DFT results

r2SCAN meta-GGA predicts that the (010) face of AlBN2 (space group #8) (slab thickness = 6.7 Å) has a theoretical min. direct gap of 2.490 eV.
DFT-LDA gives the (010) face of TaLuO4 (space group #7) (slab thickness = 15.1 Å) a theoretical min. direct gap of 3.715 eV.
PBE0@PBE gives the (10-10) face of GaAl2B3N3P3 (space group #157) (slab thickness = 4.8 Å) a theoretical min. direct gap of 3.139 eV.
DFT (PBEsol) predicts that the (11-20) face of AlGa2N3 (space group #156) (slab thickness = 4.7 Å) has a theoretical min. direct gap of 1.447 eV. Experimentally, AlGa2N3 (alloy, P63mc) has a band gap of 4.09 eV (film, photoluminescence peak).
PBE+D3(BJ) predicts that Sn2TiS6 (space group #12) (remark: doubtful: the gap is so narrow that the bands may be crossed or inverted) has a theoretical min. direct gap of 0.454 eV.
HSE06@PBE predicts that α-As2Te3 has a theoretical min. direct gap of 0.915 eV. As measured, it has a band gap of 1.0 eV (monoclinic, 0 K).
DFT (PBE) predicts that a sheet of InI (space group Cmcm) (3 layers) has a theoretical min. direct gap of 1.526 eV.
DFT (PBEsol) predicts that the (100) face of TiZrSr2O6 (space group #87) (slab thickness = 11.2 Å) has a theoretical min. direct gap of 3.034 eV.
DFT-LDA gives NbNaO3 (space group #161) a theoretical min. direct gap of 2.710 eV. Experiment gives NbNaO3 (Pbcm) a smallest direct gap of 4.45 eV (295 K, spectroscopic ellipsometry).
r2SCAN meta-GGA predicts that the (11-20) surface of SnGe (space group R-3m) (4.4 Å film, hydrogen-capped) has a theoretical min. direct gap of 1.877 eV.
DFT-LDA predicts that the (010) face of YKC4 (space group #12) (slab thickness = 7.7 Å) has a theoretical min. direct gap of 2.549 eV.
HSE06@PBE predicts that Bi2Te3 (space group #166) has a theoretical min. direct gap of 0.536 eV. In the lab, it shows a smallest direct gap of 0.18 eV.
DFT (PBE) gives the (001) face of orthorhombic HfSrO3 (space group #62) (slab thickness = 8.6 Å) a theoretical min. direct gap of 3.617 eV. Experiment gives HfSrO3 (Pnma) a band gap of 6.1 eV (film, spectroscopic ellipsometry).
HSE06 hybrid DFT predicts that the (11-20) face of AlInPAs (space group #160) (slab thickness = 8.1 Å) has a theoretical min. direct gap of 2.356 eV.
HSE06@PBE gives the (0001) face of hexagonal Y2O3 (space group #164) (slab thickness = 5.8 Å) a theoretical min. direct gap of 5.853 eV. In experiments on bulk Y2O3 (bixbyite, Ia-3), the band gap is 5.5 eV.
DFT (PBEsol) predicts that InAlO3 (space group C2/m) has a theoretical min. direct gap of 2.600 eV.